Calculated properties

When Cu3FeSi4 (No. 146) is calculated with optB88-vdW, the density of states within about 0.2 eV of the Fermi energy is 0.440 states/eV per atom.

We ran PBEsol on a free-standing 2D crystal of TaMoTe4 (under an in-plane biaxial strain of +1%) and found that its workfunction is 5.1 eV.

We ran PW91 on L12 Pt3Sn (No. 221) and found that its density of states within about 0.2 eV of the Fermi energy is 0.296 states/eV per atom and its average electron speed at the Fermi level is 2.991 10⁵ m/s.

When TaW7 (No. 10) (ε = -2.25% along [001], all other strain components zero) is calculated with GFN1-xTB (tight binding), the E(ε) − E(0) is 14.67 meV/atom and the tension-positive uniaxial stress is -13.51 GPa.

When half-Heusler MgAuSn (No. 216) is calculated with PBE, the density is 8.191 g/cm3, the avg. NN distance r_NN is 2.818 Å, the a-axis lattice constant is 6.509 Å and the mean bond length between the Au site and its 8 nearest neighbours is 2.818 Å. Measurements on it find a = 6.41 Å (diffraction).

When CaCdSn2 (No. 123) is calculated with PET-OMat-S (machine-learned potential), the average volume per atom is 26 Å³ per atom.

We ran PBE on ZnSnAs2 (zinc tin arsenide) (No. 115) and found that its density is 5.294 g/cm3, its avg. NN distance r_NN is 2.531 Å, its a-axis lattice constant is 4.215 Å, its unit-cell edge length c is 5.897 Å and its minimum pair distance r_min around Sn sites is 2.662 Å. Experimentally, ZnSnAs2 (chalcopyrite, I-42d) has a density of 5.53 g/cm³ (pycnometric).

We ran PBE on Fe2GaN3 (Imm2) (+2.4% biaxial strain in the (100) plane) and found that its longest N bond length in the first coordination shell is 2.034 Å and its ε_⊥ (normal to the (100) plane) is -1.831 %.

When NiSi2 (Fm-3m) (+5.4% shear strain between [001] and [110]) is calculated with LDA, the density of states within about 0.2 eV of the Fermi energy is 0.305 states/eV per atom and the average electron speed at the Fermi level is 6.363 10⁵ m/s.

We ran revPBE on tetragonal Ruddlesden-Popper Sr3Hf2O7 and found that its formation enthalpy is -3.2 eV per atom.

When NiPS3 (nickel phosphorus trisulfide) (No. 12) (under +6.75% shear between [100] and [010]) is calculated with PBE+D3(BJ) (remark: doubtful: the k-points may have missed a band edge, or a crossing of bands), the m_e* is 1.29 m₀.

When Hg2BiCl (No. 160) is calculated with PET-MAD-S 1.6 (machine-learned potential), the average volume per atom is 35 Å³ per atom.

We ran LAK on L21 Ru2FeSn (under biaxial strain of +2.4% in the (001) plane) and found that its calculated E_g is 0.0 eV.

We ran PBE+D4 on In2Ga2P3Sb (Amm2) (-2.4% uniaxial strain along [100]) and found that its average volume per atom is 25 Å³ per atom.

We ran PBEsol+U on HgB2TiO6 (No. 148) (under biaxial strain of +0.75% in the (0001) plane) and found that its calculated direct gap E_g,dir is 2.506 eV.

We ran r2SCAN+rVV10 on Ga3B3N5Sb (No. 156) and found that its density is 5.658 g/cm3, its avg. NN distance r_NN is 1.744 Å, its a-axis lattice constant is 2.864 Å, its unit-cell edge length c is 17.91 Å and its mean first-shell distance at the Sb site is 2.651 Å.

When Al3PAs2 (No. 44) is calculated with HSE06@PBE, the calculated E_g is 2.1 eV.

We ran PBE on CuAu-ordered GaAlN2 (No. 115) (under biaxial strain of -0.5% in the (110) plane) and found that its ε_⊥ (normal to the (110) plane) is 0.512 %.

We ran LDA on tetragonal cesium superoxide and found that its average volume per atom is 21 Å³ per atom. In the lab, it shows a volume of 24.55 Å³/atom (diffraction).

When Sn2GeSiO8 (No. 35) is calculated with PBEsol, the m_e* is 0.23 m₀.

When Ag9In2Ga (No. 10) is calculated with PBEsol, the formation enthalpy is 0.0 eV per atom.

We ran SevenNet-l3i5+D3(BJ) (machine-learned potential) on ZrSiO4 (zirconium silicate) (No. 216) and found that its average volume per atom is 24 Å³ per atom. When ZrSiO4 (I41/amd) is measured, the volume is 10.91 Å³/atom (diffraction).

We ran r2SCAN on Ag3Au2InSn2 (Pm) (-2.4% uniaxial strain along [001]) and found that its longest Ag bond length in the first coordination shell is 3.341 Å and its mean transverse normal strain is 0.983 %.

We ran r2SCAN on Hf3Nb2C5 (No. 166) (at p = 5 GPa) and found that its a-axis lattice constant is 3.212 Å, its unit-cell edge length c is 39.41 Å, its density is 11.05 g/cm3, its avg. NN distance r_NN is 2.263 Å, its shortest bond length from C to its first coordination sphere is 2.248 Å and its longest C bond length in the first coordination shell is 2.294 Å.

We ran HSE06@PBE on CdZnS2 (No. 160) and found that its calculated direct gap E_g,dir is 2.234 eV.

When NbVO5 (No. 8) (under biaxial strain of +3% in the (001) plane, other dimensions fixed) is calculated with PBEsol, the hole eff. mass (directional harmonic avg.) is 2.283 m₀, the E(ε) − E(0) is 27.29 meV/atom and the average in-plane normal stress (+ tensile, − compressive) is 10.31 GPa.

When HfTi3O8 (No. 12) (under biaxial strain of +3% in the (100) plane) is calculated with PBEsol, the longest Hf bond length in the first coordination shell is 2.092 Å and the ε_⊥ (normal to the (100) plane) is -3.765 %.

When Mg4ZnSe5 (C2/m) is calculated with PBE, the polycrystalline shear wave velocity is 2.963 km s⁻¹ and the Debye temperature from elastic constants is 356.9 K.

We ran GFN1-xTB (tight binding) on MoSSe (No. 187) (under biaxial strain of -0.75% in the (0001) plane) (remark: doubtful: it relaxed to a cell whose proportions differ from the given one's by over 8%) and found that its wavenumber of the lowest-lying optical phonon at the Brillouin zone centre (negative if imaginary) is 19.62 cm⁻¹.

We ran PBE on HfTiNb2N4 (No. 10) and found that its average volume per atom is 11 Å³ per atom.

We ran rSCAN on ZrTiInN (P-6m2) (-2.25% biaxial strain in the (0001) plane) and found that its density of states within about 0.2 eV of the Fermi energy is 0.441 states/eV per atom.

We ran PBEsol on H2InFeS4 (No. 6) and found that its formation enthalpy is -0.3 eV per atom.